First-principles data

[HSE] lithium barium orthosilicate in No. 121, under biaxial strain of +2% in the (100) plane: calculated lowest direct band-gap energy E_dir = 6.337 eV, median energy of optical transitions = 12.55 eV
[HSE06+D3] C8H6S2 in P21/c, +1.5% uniaxial strain along [001], other dimensions held: calculated lowest direct band-gap energy E_dir = 3.601 eV, hole effective mass (harmonic mean over directions) = 5.393 m_e, energy difference ΔE with respect to the unstrained lattice = -0.046 meV atom⁻¹, σ (uniaxial, tension positive) = 0.138 GPa
[B1WC] ordered In0.8Al0.2P0.8As0.2 in No. 119: calculated lowest direct band-gap energy E_dir = 1.489 eV
[DFT-LDA] HgTa2O6 in No. 136, under biaxial strain of -1.5% in the (001) plane: calculated lowest direct band-gap energy E_dir = 2.140 eV
[HSE] AgGaS2 in R-3m: calculated lowest direct band-gap energy E_dir = 2.323 eV, hole effective mass (harmonic mean over directions) = 0.559 m_e [experimental value: AgGaS2 (I-42d): band gap = 2.75 eV (298 K)]
[r²SCAN0] chalcopyrite copper aluminum diselenide in No. 122, +1% strain applied along the [001] axis (remark: doubtful: the differences between the cells may be largely numerical noise or rounding): calculated lowest direct band-gap energy E_dir = 3.266 eV [experimental value: unstrained CuAlSe2 (I-42d): band gap = 2.67 eV (295 K)]
[DSH] MgY2SiN4 in No. 121: calculated lowest direct band-gap energy E_dir = 3.494 eV
[B3PW91] ordered AlP0.25As0.25Sb0.5 in No. 38, at 1 GPa: calculated lowest direct band-gap energy E_dir = 1.739 eV